Compound	Symmetry	Case	Theory	Calculated smallest direct gap [eV]	observed
Al2PSb	R3m	-1.6% biaxial strain in the (11-20) plane	GGA-PBEsol	0.275	-
WMoSe$_{3}$Te	-	ultrathin sheet, ε = +1.5% along the shortest lattice translation, zero transverse strain	GLLB-SC	1.880	-
Al4SbAs3	P-43m	+1.5% biaxial strain in the (001) plane	GGA-PBE	0.620	-
Ga$_{2}$PAs	P$\bar{4}$m2	+1% biaxial (100) strain at constant perpendicular cell length	HSE06@PBE	1.738	GaP0.5As0.5 (alloy, F-43m): smallest direct gap = 2.04 eV (polycrystal, 1e+17 carriers per cm³, 300 K, electroreflectance)
Ga$_{3}$AlP$_{4}$	Amm2	pressure: 1.5 GPa	HSE06@PBE	2.257	-
PbSeO3	-	sheet, +1.5% biaxial strain in its plane	PBE0@PBE	5.706	-
modified spinel Mg$_{2}$SiO$_{4}$	-	+0.5% [001] uniaxial strain	GGA-PBE	4.735	unstrained Mg2SiO4 (forsterite, Pnma): band gap = 7.8 eV
BaCd$_{2}$P$_{2}$	P$\bar{3}$m1	biaxial ε$_{∥}$ = -1.6%, (0001) plane	r2SCAN+D3(BJ)	1.142	unstrained BaCd2P2 (P-3m1): band gap = 1.51 eV (extrapolated with Varshni's formula, for 0 K, by photoluminescence)